Simulation summary

LaCrGe3 in P63/mmc, #194 by r²SCAN => volume 20 Å³/atom; vs lab value: volume 19.20 Å³/atom (295 K, diffraction)
TiTcAl2 in P4/mmm, #123 by GGA-PBEsol => volume 15 Å³/atom
Hg2Zr3Te8 in R-3m, #166 by r2SCAN+rVV10 => volume 33 Å³/atom
Na2(BH4)Cl in P-4m2, #115 by r²SCAN => volume 12 Å³/atom
Th3O4Se2 in I4/mmm by r²SCAN => volume 18 Å³/atom
CsBCl4 in Pnma, #62 by r2SCAN+rVV10 => volume 28 Å³/atom
KNa2CuO2 in I4mm, #107 by r²SCAN => volume 17 Å³/atom
Ni2Cu5Zn4 in Immm, #71 by r²SCAN => volume 12 Å³/atom
B2 YAu in Pm-3m by GGA-PBE => volume 23 Å³/atom; vs lab value: volume 22.54 Å³/atom (diffraction)
δ′-LiAl3 in Pm-3m, #221 by r2SCAN+rVV10 => volume 16 Å³/atom
BaAlSi in P-6m2, #187 by r²SCAN => volume 28 Å³/atom
ThRhP in P63/mmc, #194 by r²SCAN => volume 20 Å³/atom
RbBaBiF6 in Imm2, #44 by r²SCAN => volume 18 Å³/atom
Hf2Se in P63/mmc by r²SCAN => volume 21 Å³/atom
alpha-cadmium sulphate by GGA-PBE => volume 13 Å³/atom; vs lab value: volume 12.12 Å³/atom (diffraction)
PaOs in Pm-3m, #221 by GGA-PBE => volume 20 Å³/atom
BaNi2B2 in I4/mmm, #139 by r²SCAN => volume 15 Å³/atom
PbLa2I2 in P-3m1, #164 by r2SCAN+rVV10 => volume 41 Å³/atom
BaSn(PO4)2 in C2/m, #12 by r²SCAN => volume 14 Å³/atom; vs lab value: volume 14.13 Å³/atom (293 K, diffraction)
CsCl-type thorium monotelluride by r2SCAN+rVV10 => volume 28 Å³/atom; vs lab value: volume 27.96 Å³/atom (diffraction)
BaZnTiSe4 in P4/nbm, #125 by r2SCAN+rVV10 => volume 29 Å³/atom
Tl8Si3Te3Se7 in P-1 by r2SCAN+rVV10 => volume 31 Å³/atom
Na2BiF5 in Cm, #8 by r²SCAN => volume 15 Å³/atom
InHf3S6 in P-31m, #162 by r²SCAN => volume 27 Å³/atom